DFT results

At the AM05 level, IrRh5Ni3 [P31m] (on the lattice of Co5IrNi3) shows a DOS within ~0.2 eV of EF of 1.252 states/eV per atom. According to r²SCAN, SnHg4S2Te3 [Cm] (remark: without LO-TO splitting) has an ω_max(Γ) of 295 1/cm. In experiments on CsIO3 (R3m), the band gap is 4.2 eV (powder). At the SCAN+rVV10 level, CsIO3 [R3m] shows a calculated energy band gap of 3.11 eV. At the HSE level, PbMnF6 [R-3] (on the lattice of PbReF6) (remark: doubtful) shows a total magnetic moment per atom of 0.38 μB/atom. At the r²SCAN level, Cd3WN4 [I-42m] shows a theoretical density of 7.771 g/cm^3, a mean nearest-neighbor separation of 2.023 Å, a unit-cell edge length a of 5.016 Å, a unit cell dimension c of 9.803 Å and an average Cd-site bond length (4 nearest neighbors) of 2.263 Å. At the GGA-PBEsol level, AcAgOSe [P4/nmm] (+0.5% biaxial strain in the (110) plane) shows a volume of 20.5 Å³/atom. At the r2SCAN+SOC level, ScCu4Cd [F-43m] (+2.4% biaxial strain in the (110) plane) shows a volume of 14.7 Å³/atom. At the r²SCAN level, VRh2Pd [P4/mmm] shows a phonon contribution to the basal-plane electrical resistivity at 300 K of 25.86 μΩ·cm, a phonon-limited resistivity along the c axis at 300 K of 27.66 μΩ·cm, a total EPC strength λ of 0.526 and an electron mean free path at 300 K of 3.995 nm. Measurements on RbCl (Fm-3m) find a Debye temperature of 165 K (calorimetric, limit T to 0 K). Measurements on RbCl (rock salt, Fm-3m) find a transverse speed of sound of 1.643 km/s (295 K, Hill average from single-crystal stiffnesses, ultrasonic pulse). At the r²SCAN level, RbCl [P6_3/mmc] shows a transverse elastic wave velocity in the polycrystal of 1.670 km s⁻¹ and a Debye temperature (elastic) of 168.2 K. According to r²SCAN, TlInTeS4 [I-4] has a frequency of the highest optical mode at Γ in the computed cell of 338.0 1/cm and a mixing energy relative to In2TeS4 and Tl2TeS4 in the I4/m structure of 1.324 meV atom⁻¹. At the GGA-PBEsol level, Hf5GaN4 [I4/m] (at 6 GPa) (remark: without LO-TO splitting) shows an ω_max(Γ) of 545 1/cm. At the PET-OMat-S (machine-learned potential) level, K2MnH5 [P4/mmm] (remark: not the ground state) shows a modulus of rigidity (Hill average) of 17.32 GPa, a Hill-averaged Young's modulus of 39.48 GPa, a frequency of the highest optical mode at Γ in the computed cell of 1518 1/cm, a Poisson's ratio (Voigt–Reuss–Hill average) of 0.140, a polycrystalline longitudinal sound velocity of 4.787 km s⁻¹ and a transverse elastic wave velocity in the polycrystal of 3.099 km s⁻¹. According to PBEsol+SOC, NaBTiO4 [I-4] has a calculated energy band gap of 4.12 eV. According to GGA-PBEsol, MnTiNbAu [P4mm] has an E_f of -0.16 eV atom⁻¹. According to GAM, BaIrNiGa [R3m] has an E_f of -0.09 eV atom⁻¹. At the HSE level, K2PdSe2 [Cmc21] (on the lattice of K2PdS2) shows a calculated energy band gap of 2.12 eV. At the GGA-PBEsol level, BAl4PSb4 [R3m] shows a DOS within ~0.2 eV of EF of 0.029 states/eV per atom. According to r2SCAN+rVV10, Fe3Co4Ge [P4/mmm] has a total magnetic moment per atom of 1.97 μB/atom. At the GGA-PBEsol level, ZrTa2AlC2 [P6_3/mmc] shows a DOS within ~0.4 eV of EF of 0.276 states/eV per atom, a modulus of rigidity (Hill average) of 142.8 GPa, a Hill-averaged Young's modulus of 349.0 GPa, a single-crystal elastic constant C11 of 388.9 GPa, a single-crystal elastic constant C12 of 117.3 GPa and a single-crystal elastic constant C13 of 129.2 GPa. At the r²SCAN level, Ti3In [Pm-3n] shows a Poisson's ratio (Voigt–Reuss–Hill average) of 0.281, a polycrystalline longitudinal sound velocity of 5.698 km s⁻¹, a transverse elastic wave velocity in the polycrystal of 3.145 km s⁻¹ and a Debye temperature (elastic) of 398.3 K. According to r²SCAN, BaAuMg2Si [I4mm] has a volume of 24.5 Å³/atom. At the PET-OMat-S (machine-learned potential) level, ordered Sn0.5Ge0.5 [C2/m] (at 2 GPa) shows a lowest optical phonon frequency at Γ (imaginary shown as negative) of 36.13 1/cm. According to rVV10, Y2In2Se5S [Cm] has a hole eff. mass (directional harmonic avg.) of 0.416 m_0, a modulus of rigidity (Hill average) of 15.97 GPa, a Hill-averaged Young's modulus of 41.86 GPa, a frequency of the highest optical mode at Γ in the computed cell of 261.5 1/cm, a mixing energy relative to YInSe3 and YInS3 in the P3m1 structure of 26.77 meV atom⁻¹ and a Poisson's ratio (Voigt–Reuss–Hill average) of 0.311. As measured, unstrained Bi2Se2Te (rhombohedral tetradymite-type, R-3m) has a highest zone-centre phonon of 159 cm⁻¹ (300 K, polarised micro-Raman). At the HSE06+D3(BJ) level, skippenite (Bi2Se2Te) [R-3m] (+1.5% biaxial strain in the (0001) plane) (remark: without LO-TO splitting) shows an ω_max(Γ) of 175 1/cm.